Calculated properties

crystal, space group, case, method, remark, "calculated direct gap Eg,dir [eV]", lab value
lithium niobate, P2₁/c, +3% uniaxial strain along [010], PBEsol, -, 3.342, "unstrained LiNbO3 (R3c): smallest direct gap = 3.9 eV (single crystal, 298 K, direct transition)"
ordered Ca₀.₅Sr₀.₅TiO₃, Pmm2, -, PBE+rVV10L, -, 2.359, -
PbZnSSe, P3m1, at 2 GPa, GLLB-SC, -, 2.040, -
aluminum tantalate, Cmmm, +1.8% shear strain between [100] and [001], PBE, -, 1.858, -
PbSi₂C₃, P3m1, -, HSE06+D3(BJ), -, 2.001, -
SnOS, P2₁3, +2% uniaxial strain along [110], B3LYP, -, 1.205, -
ordered Al₀.₅In₀.₅N, Cm, +1.5% biaxial strain in the (001) plane, r2SCAN+D3(BJ), -, 1.598, "Al0.5In0.5N (alloy, wurtzite, P63mc): optical gap = 2.56 eV (film, sputtered on sapphire, degenerate n-type 10^20-10^21 cm-3, Burstein-Moss shifted)"
InGaAlAs₃, Pmm2, -, PBE0, -, 2.001, -
zinc blende copper(I) chloride, F4̄3m, started as R3m, PBE+D3(BJ)+U, -, 2.131, "band gap = 3.4 eV (sphalerite, 4.2 K, direct)"
MnZrO3, R-3, -, PBE, -, 2.125, -
germanium dioxide, C222₁, -, PBE0@PBE, -, 6.213, "GeO2 (rutile, P42/mnm): band gap = 4.68 eV (10 K, optical absorption)"
ordered Na₀.₇₅Li₀.₂₅NbO₃, C2, +1.5% biaxial strain in the (001) plane, HSE06@PBE, -, 5.786, -
ordered In₀.₅Ga₀.₅N, P3m1, "+2.4% uniaxial strain along [1-100], other dimensions held", PBE, doubtful: the gap is so narrow that the bands may be crossed or inverted, 0.036, "In0.5Ga0.5N (alloy, wurtzite, P63mc): band gap = 1.75 eV (film, 295 K, optical absorption)"
HfP₂S₆, Fdd2, "+1% biaxial strain in the (001) plane, other dimensions held", TPSS, -, 2.508, -
Tl₂InI₃, Cmmm, at 3 GPa, HSE06@PBE, -, 1.367, -
B1 aluminum nitride, -, -1% biaxial strain in the (111) plane, PBE, -, 5.880, "AlN (F-43m): smallest direct gap = 5.93 eV (film, spectroscopic ellipsometry)"
InGaS₃, R32, -0.8% biaxial strain in the (0001) plane, HSE06@PBE, -, 1.592, unstrained InGaS3 (P61): band gap = 2.73 eV (imaging spectroscopic ellipsometry)
ordered BaSe₀.₇₅S₁.₂₅, P1, -, HSE06@PBE, -, 2.175, -
MgGeSn4O6, P4mm, at 1.5 GPa, HSE06@PBE, -, 1.602, -
In5SbAs4, I-4m2, -, PBE0, -, 0.496, -
Al₂BN₃, P3m1, -, LAK, -, 5.248, -
ordered Mg₀.₁₂₅Cd₀.₅Zn₀.₃₇₅O, Pm, +1.2% uniaxial strain along [001], PBEsol, -, 0.211, -
HfTiS4, P-3m1, +2.4% uniaxial strain along [0001], r2SCAN+rVV10, -, 0.777, -
ordered Ge₀.₅Si₂.₅N₄, Pm, -1% biaxial strain in the (001) plane, PBEsol, -, 4.212, -